DFT results

With r2SCAN, we obtain for SiO2 (C2/m) a CBM effective mass of 0.44 m0. When SiO2 (amorphous) is measured, the electron mass is 0.5 m_e (film, tunnelling effective mass, thermally grown thin oxide, Fowler-Nordheim tunnelling). With LDA, we obtain for tetragonal In2CuAg2 (I4/mmm, no. 139) a DOS within ~0.2 eV of E_F of 0.355 states/eV per atom. Calculations on trigonal AlInAs2 (P3m1, no. 156) (-2% biaxial strain parallel to (11-20)) with HSE06 yield a theoretical E_gap of 1.51 eV. With BLYP, we obtain for monoclinic ZnMgLi2Na2Te4 (Cm, no. 8) (+3.6% [010] uniaxial strain) a theoretical E_gap of 1.09 eV. Calculations on trigonal In3Al3Sb4As2 (P3m1, no. 156) with r2SCAN yield an average volume per atom of 30.0 A^3/atom. With PBEsol, we obtain for trigonal Zn3Mg3S4Se2 (P3m1, no. 156) (-1% [1-100] uniaxial strain) a CBM effective mass of 0.18 m0. Calculations on monoclinic VZr2S4Te2 (Cm, no. 8) with LDA yield a total magnetic moment per atom of 0.13 μ_B/atom. Calculations on monoclinic CdSbO2F (P21/m, no. 11) (+1% [010] uniaxial strain) with rev-vdW-DF2 yield an average volume per atom of 15.7 A^3/atom. With r2SCAN, we obtain for orthorhombic Pd3S (Cmcm, no. 63) a maximum first-shell bond length around sulfur of 2.395 Å. Calculations on tetragonal Cd4Rh2Mn (P4/mmm, no. 123) with MACE-MPA-0 (machine-learned potential) yield an elastic tensor component C44 of 47.13 GPa, a ν_VRH of 0.400, a v_L (polycrystal) of 3.587 km/s, a polycrystalline shear wave velocity of 1.463 km/s and a Debye temperature Θ_D from the average sound velocity of 184.3 K. Calculations on triclinic C12H4I4O2S4 (P-1, no. 2) (1.5 GPa) with r²SCAN+D3(BJ) yield a lattice parameter a of 6.707 Å, a b lattice parameter of 7.228 Å, a cell parameter along the c axis of 9.560 Å, a ρ of 3.366 g/cm³, an avg. NN distance r_NN of 1.424 Å and a minimum first-shell coordination distance d_min of H of 1.078 Å. Experiment gives C12H4I4O2S4 (P-1) a = 7.1, b = 7.729, c = 9.751 Å (single crystal, 300 K, synchrotron single-crystal X-ray diffraction, on the paper's own axes). Calculations on InGa6As5Bi2 (Imm2) (+2.25% biaxial strain in the (001) plane, other dimensions held) with r2SCAN yield an avg. NN distance r_NN of 2.579 Å, a minimum first-shell coordination distance d_min of As of 2.528 Å and a maximum first-shell bond length around arsenic of 2.661 Å.